How well do first-principles methods describe perovskite SrCeO3?

Formation energy. Calculations give -3.172 eV/atom with GGA-PBE, -3.204 eV/atom with HSE, -3.221 eV/atom with GGA-PBEsol, -3.475 eV/atom with r²SCAN+rVV10, -3.429 eV/atom with r²SCAN and -3.306 eV/atom with HSEsol. Experiment gives -1687 kJ/mol, or -3.497 eV/atom (formation enthalpy, 298.15 K, solution calorimetry in HCl + KI).

Density. Calculations give 5.96 g/cm³ with HSEsol, 5.8 g/cm³ with r²SCAN+rVV10, 5.74 g/cm³ with r²SCAN, 5.81 g/cm³ with HSE, 5.86 g/cm³ with GGA-PBEsol and 5.64 g/cm³ with GGA-PBE. Experiment gives 5.81 g/cm³ (orthorhombic perovskite, 298 K, theoretical density from lattice parameters, X-ray diffraction).

Bulk modulus. Calculations give 122 GPa with GGA-PBEsol, 123 GPa with r²SCAN and 126 GPa with r²SCAN+rVV10. In the lab it is 110 GPa (GdFeO3-type perovskite, isothermal, from high-pressure compression) and 110.1 GPa (orthorhombic perovskite (Pbnm), powder, equation of state).